Computed values

Al3Ta12C8 (space group P63/mcm, No. 193) by r²SCAN → bulk modulus 238 GPa
In8Ag4Rb (space group I4/mmm, No. 139) by r²SCAN → bulk modulus 50 GPa
Mg3Si2 (space group P4/mbm, No. 127) by r²SCAN → bulk modulus 64 GPa
RhTa2H2 (space group I4/mmm, No. 139) by r²SCAN → bulk modulus 239 GPa
Pd2MgTb2 (space group P4/mbm, No. 127) by r²SCAN → bulk modulus 81 GPa
rock-salt CaTe by r²SCAN → bulk modulus 40 GPa; vs observed: bulk modulus 41.8 GPa (high-pressure X-ray diffraction)
ReSrN3 (space group C2/c, No. 15) by r²SCAN → bulk modulus 62 GPa
Pd4GeSb (space group Pnma, No. 62) by r2SCAN+rVV10 → bulk modulus 128 GPa
half-Heusler CoNbSb by r²SCAN → bulk modulus 168 GPa
RbAl2Ge2 (space group P-3m1) by r²SCAN → bulk modulus 39 GPa
Ir2HfMg (space group Fm-3m, No. 225) by GGA-PBEsol → bulk modulus 204 GPa
WCs2F7 (space group C2/c, No. 15) by r2SCAN+U → bulk modulus 16 GPa
Re2Y5O12 (space group C2/m, No. 12) by r²SCAN → bulk modulus 176 GPa
α-CdSO4 by r²SCAN → bulk modulus 69 GPa
Mg7GeSb8F40 (space group P1, No. 1) by r²SCAN → bulk modulus 41 GPa
ScRbSe2 (space group R-3m, No. 166) by r2SCAN+rVV10 → bulk modulus 46 GPa